With r2SCAN meta-GGA, we obtain for CoZnSb2 in P-3m1 a volume of 19 Å³/atom.
Calculations on BeSnSb2 in I-42d with HSE06+D3 yield a volume of 27 Å³/atom.
Calculations on BaNb2O4 in Pbcm with HSE06 hybrid DFT yield a volume of 14 Å³/atom.
Experimentally, HgCdO2 (C2/m) has a volume of 15.04 Å³/atom (diffraction). Calculations on HgCdO2 in I-42d with r2SCAN meta-GGA yield a volume of 17 Å³/atom.